Computed values

Calculations on PdO2F (C2221) (+1.5% biaxial strain in the (010) plane) with DFT (PBEsol) yield a cell volume per atom of 11.7 Å³/atom.
Calculations on O7 Sn2 Ta2 (C2/m) with DFT-LDA yield a cell volume per atom of 13.2 Å³/atom. Experiment gives O7 Sn2 Ta2 (Fd-3m) a volume of 13.08 Å³/atom (diffraction).
Calculations on Cd1 S3 Se3 Sn3 Zn2 (Cm) with MACE-MPA-0 (machine-learned potential) yield a cell volume per atom of 28.0 Å³/atom.
Calculations on ScTiPbN (P-3m1) with hybrid DFT (HSE06) yield a cell volume per atom of 16.1 Å³/atom.
With PET-MAD-S 1.6 (machine-learned potential), we obtain for As1 Cs2 F6 Rb1 (Fm-3m) a cell volume per atom of 20.9 Å³/atom.
Calculations on O8 Sr1 Ti1 V2 (P-3m1) with PET-MAD-S 1.6+D3(BJ) (machine-learned potential) yield a cell volume per atom of 14.4 Å³/atom.
With DFT (PBEsol), we obtain for Ba2 Co1 N1 Zn1 (P4/mmm) a cell volume per atom of 22.7 Å³/atom.
With DFT (PBEsol), we obtain for Ga5PAs4 (Imm2) a cell volume per atom of 22.1 Å³/atom.